Relaxed structures from a DFT study of interstitial F in GeSe2 (I-42d)

They can include metastable forms and reference structures, such as a clean host or a free molecule. Learned potentials proposed many of the starting structures, and made any amorphous part.

A periodic cell (FGe16Se32, charge -1), relaxed in r2SCAN+rVV10 with forces of up to 0.11 eV/Å left:
49
Lattice="-11.5864 0 0 0 -11.5864 0 -5.7932 -5.7932 9.6418" pbc="T T T"
Ge -5.798 -5.795 0.083
F -10.792 -10.867 0.767
Se -4.226 -10.064 0.952
Se -1.437 -7.323 1.003
Se -10.258 -4.37 1.124
Se -4.37 -4.273 1.212
Se -1.638 -1.561 1.171
Se -7.229 -1.391 1.215
Se -7.155 -7.309 1.303
Ge -11.282 -8.555 2.248
Ge -5.54 -8.698 2.408
Ge -11.716 -2.98 2.354
Ge -5.83 -2.863 2.427
Se -8.8 -9.782 2.729
Se -10.265 -13.054 3.463
Se -12.913 -10.017 3.452
Se -4.143 -7.184 3.562
Se -13.126 -4.396 3.618
Se -7.337 -4.303 3.575
Se -4.369 -13.057 3.679
Se -6.611 -10.214 3.837
Se -10.695 -6.851 3.891
Ge -8.793 -14.412 4.737
Ge -14.317 -8.689 4.744
Ge -9.261 -8.489 4.673
Ge -2.925 -2.934 4.856
Se -7.471 -7.349 5.77
Se -7.383 -12.911 5.904
Se -12.994 -13.106 6.012
Se -4.199 -10.154 5.958
Se -4.405 -4.372 6.029
Se -10.391 -10.047 6.126
Se -13.049 -7.21 6.133
Se -10.202 -4.178 6.081
Ge -8.817 -11.456 7.142
Ge -8.769 -5.808 7.05
Ge -14.423 -11.633 7.202
Ge -14.606 -5.862 7.264
Se -7.215 -16.079 8.273
Se -15.96 -13.019 8.342
Se -7.241 -10.098 8.27
Se -16.019 -7.464 8.298
Se -10.136 -12.941 8.434
Se -10.214 -7.169 8.359
Se -13.275 -15.969 8.569
Se -13.107 -10.2 8.553
Ge -6.003 -6.151 9.408
Ge -5.891 -11.602 9.511
Ge -11.605 -17.303 9.627

A periodic cell (FGe16Se32, atomic moments summing to 0.6 μB), relaxed in r2SCAN+rVV10 with forces of up to 0.23 eV/Å left:
49
Lattice="-11.5864 0 0 0 -11.5864 0 -5.7932 -5.7932 9.6418" pbc="T T T"
Ge -5.945 -11.548 0.04
F -10.859 -10.552 0.51
Se -10.143 -4.346 1.121
Se -4.423 -4.311 1.131
Se -1.24 -7.336 1.212
Se -7.306 -7.231 1.154
Se -7.347 -1.454 1.242
Se -1.534 -1.502 1.16
Se -4.45 -10.16 1.258
Se -9.066 -10.072 2.182
Ge -11.652 -2.987 2.327
Ge -11.142 -8.672 2.436
Ge -5.761 -8.543 2.381
Ge -5.867 -2.913 2.381
Se -10.251 -13.099 3.532
Se -12.868 -10.056 3.526
Se -13.124 -4.421 3.512
Se -4.386 -13.091 3.58
Se -4.265 -7.182 3.566
Se -7.313 -4.35 3.6
Se -7.204 -9.909 3.803
Se -10.143 -7.046 3.9
Ge -14.378 -8.7 4.704
Ge -8.773 -2.889 4.773
Ge -2.922 -2.947 4.755
Ge -8.779 -8.514 5.071
Se -13.048 -13.069 5.914
Se -7.317 -13.023 5.947
Se -4.303 -10.146 5.862
Se -13.044 -7.224 6.008
Se -4.386 -4.361 5.977
Se -10.27 -4.236 6.023
Se -10.183 -10.131 6.087
Se -7.308 -7.139 6.259
Ge -14.512 -11.635 7.101
Ge -8.724 -11.605 7.23
Ge -14.537 -5.811 7.173
Ge -8.866 -5.661 7.258
Se -15.951 -13.06 8.321
Se -13.09 -10.194 8.344
Se -13.168 -15.932 8.427
Se -7.35 -15.9 8.429
Se -7.234 -10.197 8.393
Se -15.921 -7.338 8.35
Se -10.159 -13.031 8.454
Se -10.252 -7.147 8.469
Ge -6.02 -6.039 9.323
Ge -11.642 -11.581 9.606
Ge -5.775 -11.637 9.589
